First-principles data

- titanyl sulfate (space group P212121): r²SCAN+rVV10 mean atomic volume 13 Å³/atom; vs measured: TiO(SO4) (Pnma): volume 12.95 Å³/atom (298 K, diffraction)
- Li2TeCl6 (space group P-31m): r²SCAN+rVV10 density ρ 2.84 g/cm³, formation energy with respect to competing phases 9 meV per atom, E_coh per atom 2.89 eV atom⁻¹
- CuCd4PS3 (space group P3m1): HSE06 calculated Eg 0.1 eV
- Cs2MgHgBr6 (space group Fm-3m): r²SCAN+rVV10 effective mass of electrons 0.21 m₀
- MgRh2O4 (space group P2/m), temperature: 300, grain: 20, mass of: Mg, mass: 40.1: Boltzmann equation in r²SCAN, with Mg's mass set to 40.1 κl,avg (300 K, BTE, r2SCAN, mass of one element modified) 15.04 W/m-K, largest eigenvalue of κ_lat (r2SCAN, phonon BTE, T = 300 K, one element's mass altered) 22.57 W/m-K, lattice thermal conductivity along the least conductive direction at 300 K (BTE, r2SCAN, one element's atomic mass modified) 5.78 W/m-K, lattice thermal conductivity anisotropy κ_max/κ_min at 300 K with one element's mass changed (BTE, r2SCAN) 3.90, mean phonon thermal conductivity of the isotopically pure crystal at 300 K from the Boltzmann transport equation in r2SCAN, with the mass of one element altered 15.23 W/m-K, r²SCAN BTE mode-averaged phonon linewidth normalized by frequency at 300 K with mass substitution on one element 1.7 %
- lithium hydride (space group P63/mmc), carriers: holes: PBEsol, with HSE06's band energies hole mobility along the highest-mobility axis (full matrix elements) 660 cm² V⁻¹ s⁻¹, μh ⊥ c (tetragonal, trigonal or hexagonal) 64 cm² V⁻¹ s⁻¹, mobility of holes in the c direction for tetragonal, trigonal or hexagonal symmetry 660 cm² V⁻¹ s⁻¹, hole weighted mobility μw (mobility × DOS mass^(3/2)) 320 cm² V⁻¹ s⁻¹, hole momentum relaxation time 71 fs, magnitude of the thermoelectric power α for hole doping of 10¹⁸ cm⁻³ within that model 440 uV/K
- CaPbTi2O6 (space group Pmc21): r2SCAN mean atomic volume 12 Å³/atom
- tantalum monoboride (space group Pnma): PBEsol isochoric thermal pressure coefficient γV at 300 K calculated with PBEsol 4.32 MPa/K